Computed values

Y2ScInN4 in R-3m, 1 + 1 superlattice | PBE | hole effective mass (harmonic mean over directions): 0.550 m_e
double perovskite barium manganese tungstate in Fm3̄m, #225 | PBEsol | cell parameter a: 8.176 Å | ρ: 7.407 g/cm3 | ⟨d_NN⟩: 2.149 Å | mean nearest-neighbour (NN) distance of barium for a coordination number of 12: 2.893 Å [observed: a = 8.187 Å (cubic double perovskite, 2 K, neutron powder diffraction)]
NiMnInAl in P4mm, #99, 1:1 superlattice | r2SCAN (remark: doubtful: it includes the strain energy of another functional's geometry) | E_f: -0.26 eV per atom
tungsten(IV) sulfide, two-dimensional crystal, bilayer, one layer rotated by 180°, S directly above S | optB88-vdW | ionization potential: 5.71 eV